formula  space group  system  measured  method  remark  result
V₃Se₄  C2/m  -  -  LDA  -  magnetic moment 0.25 μB per atom
MgZnSe₂  R3m  -  -  WC  -  hole mass (harmonic mean over directions) 0.324 m_e
Zn₄SSe₂Te  I4̄  uniaxial strain ε = +0.75% along [100]  -  PET-OMAD-S (machine-learned potential)  -  volume 22.9 Å³ per atom
rock-salt zirconium mononitride  Fm3̄m  -  volume = 11.99 Å³/atom (diffraction)  WC  -  volume 11.8 Å³ per atom
Ru2Cu3Al5  P4/mmm  -  -  GGA-PBE  -  density 6.499 g/cm³; mean distance to the nearest neighbour 2.568 Å; lattice constant a 3.071 Å; lattice constant c 14.29 Å; mean distance from the Ru site to its 14 nearest neighbours 2.774 Å
NiAs-type MnSe  P63/mmc  +1% uniaxial strain along [1-100]  -  LDA  -  largest spin moment on one atom 4.159 μB; energy relative to the unstrained cell 0.479 meV/atom; uniaxial stress, positive in tension 0.893 GPa
fcc cobalt  -  -  bulk modulus = 187 GPa (fcc)  GGA-PBEsol  -  bulk modulus 244 GPa
CuAl₃  Cmmm  -  -  WC  -  density of states within about 0.2 eV of the Fermi level 0.342 states/eV per atom; mean Fermi velocity 11.30 10⁵ m/s
BaZrO₂Cl₂  P4mm  at 8 GPa  -  GGA-PBE  -  electron effective mass 0.72 electron masses
Ba₂TiSnO₆  P4/mmm  under biaxial strain of +3% in the (001) plane  -  GGA-PBEsol  -  strain normal to the (001) plane -1.781 %
Ta₂Nb₂VMoN₆  P6̄  uniaxial strain ε = +1% along [0001]  -  r²SCAN+rVV10  -  density of states within about 0.4 eV of the Fermi level 0.339 states/eV per atom
Fe₇Ni  Im3̄m  uniaxial strain ε = +1.5% along [110]  -  MACE-MPA-0 (machine-learned potential)  -  energy relative to the unstrained cell 1.971 meV/atom; uniaxial stress, positive in tension 3.591 GPa
Sc₂In₂AlN₅  C2/m  uniaxial strain ε = +0.75% along [010]  -  CHGNet 0.3.0 (machine-learned potential)  -  energy relative to the unstrained cell 0.369 meV/atom; uniaxial stress, positive in tension 1.270 GPa
WTi₂HfS₈  P6̄m2  -  -  PBE+D3(BJ)  doubtful: the average over energy may be far from the value at the Fermi level itself, and can even change the other way  density of states within about 0.4 eV of the Fermi level 0.245 states/eV per atom
Ag₂InGaTe₄  I4̄  -  -  GGA-PBEsol  -  bulk modulus 47 GPa
Ba2CaWO6  I4/m  -3% biaxial strain in the (110) plane  -  r²SCAN  doubtful  electron effective mass 0.85 electron masses
HfPtS₄  P2/m  uniaxial strain ε = -1.5% along [001]  -  revTPSS  -  hole mass (harmonic mean over directions) 0.523 m_e
silicon dioxide (SiO₂)  I4₁/amd  uniaxial strain ε = -0.8% along [100]  unstrained SiO2 (quartz, P3121): band gap = 9.0 eV (approximate)  GGA-PBEsol  -  theoretical band gap 6.15 eV
HfWO₅  Pm  uniaxial strain ε = +2.25% along [100]  -  GGA-PBE  -  longest distance from Hf to its first shell of neighbours 2.225 Å; mean transverse strain -0.615 %
In3GaP4  Cm  -1% biaxial strain in the (100) plane  -  GGA-PBE  -  lattice constant a 15.34 Å; lattice constant b 4.082 Å; lattice constant c 7.078 Å; density 4.538 g/cm³; mean distance to the nearest neighbour 2.473 Å; shortest distance from In to its first shell of neighbours 2.520 Å
palladium silicide (Pd₂Si)  P6₃/mmc  -  Pd2Si (P-62m): formation enthalpy = -240.2 kJ/mol, or -0.8297 eV/atom  PET-OMat-S (machine-learned potential)  -  formation energy -0.53 eV per atom
Zn₂PbBi  Pm  -  -  PET-OMat-S (machine-learned potential)  doubtful; without LO-TO splitting  highest zone-center phonon 155 cm⁻¹
La2NiSiO6  P4/mmm  -  -  GGA-PBEsol  not the ground state  volume 10.8 Å³ per atom
Cr2HfTiN4  P2/m  -  -  GGA-PBEsol  doubtful: it includes the strain energy of another functional's geometry  formation energy -1.37 eV per atom
HfTiO4  Pmmm  +1% biaxial strain in the (001) plane  -  r²SCAN  doubtful  energy relative to the unstrained cell 4.009 meV/atom
2H-SiC  P63mc  +1% biaxial strain in the (0001) plane  unstrained SiC (2H wurtzite, P63mc): density = 3.2 g/cm³ (single crystal, X-ray density, X-ray diffraction); unstrained SiC (α, wurtzite, P63mc): a = 3.081, c = 5.039 Å  GGA-PBE  -  lattice constant a 3.123 Å; lattice constant c 5.065 Å; density 3.114 g/cm³; mean distance to the nearest neighbour 1.907 Å; shortest distance from C to its first shell of neighbours 1.907 Å; longest distance from C to its first shell of neighbours 1.909 Å
Ba₃SnNb₂O₉  P4/mmm  -  -  MACE-MPA-0 (machine-learned potential)  without LO-TO splitting  highest zone-center phonon 523 cm⁻¹
In2GaAlS5O  Cm  -1.2% uniaxial strain along [010]  -  r²SCAN  -  electron effective mass 0.20 electron masses
La₂Tl  P6₃/mmc  -  -  LAK  -  density of states within about 0.2 eV of the Fermi level 1.392 states/eV per atom
SrBiTe₂F  -  2D form  -  GGA-PBEsol  -  electron effective mass 0.13 electron masses
Ga8Te2Se5S  Pm  -  -  PBE+D3(BJ)  -  hole mass (harmonic mean over directions) 0.201 m_e
CrWN₂  P4/mmm  -  -  MACE-MPA-0 (machine-learned potential)  -  volume 9.3 Å³ per atom